trigonal CdSn₂Cl₆ (P3̄1m) by DFT (PBEsol) -> volume 27.5 Å³/atom
InSbTeSe₂, two-dimensional crystal by DFT (PBEsol) (remark: doubtful) -> electron affinity 4.99 eV
Al2AsSb (P1), Si substituting for As (site 3 of 3), 1 in 6 by DFT (PBE) -> lattice constant a 4.202 Å, lattice constant b 7.305 Å, lattice constant c 11.24 Å, mean distance from the doped site to its 4 nearest neighbours 2.465 Å, change in volume per atom -0.261 %
hexagonal cesium nickel chloride (P6₃/mmc), Cu_Ni center, doped with 25% copper by HSE06 hybrid DFT (remark: doubtful) -> calculated widest gap near the Fermi level 2.502 eV; vs measured: undoped CsNiCl3 (P63/mmc): optical gap 3.51 eV (powder, diffuse reflectance)
alpha-quartz germania, neutral V_O center, 27-atom supercell by DFT (PBEsol) -> mean outward shift of the defect site's first shell of neighbours -0.262 Å, largest shift of a host atom 0.340 Å
Si5GeN8 (Pm), C substituting for N (site 7 of 8), 1 in 24 by DFT (PBE) -> net spin moment of the cell 1 μB
rocksalt magnesium selenide by rSCAN -> volume 20.5 Å³/atom
orthorhombic GeSi₃ (Cmcm), (001) slab, 7.8 Å thick hydrogen-passivated film by revTPSS -> electron affinity 3.54 eV
rock-salt NaBr (Fm-3m), (110) surface, 12.5 Å film by DFT (PBEsol) -> surface energy 0.29 J/m2; vs measured: NaBr (Fm-3m): surface energy 0.178 J/m² ((001) face, extrapolated to 0 K, cleavage or contact angle)
trigonal AuAsTe₂ (P3m1) by DFT (PBEsol) -> volume 30.5 Å³/atom
cubic ZnCd₃O₄ (P4̄3m), Cu_Zn center, 1-in-4 replacement by DFT (PBE) -> lattice constant a 4.997 Å, mean distance from the doped site to its 4 nearest neighbours 1.993 Å, change in volume per atom -0.129 %
rhombohedral Sn₄As₃ (R3̄m) by MACE-MPA-0 (machine-learned potential) -> volume 25.6 Å³/atom; vs measured: volume 24.76 Å³/atom (diffraction)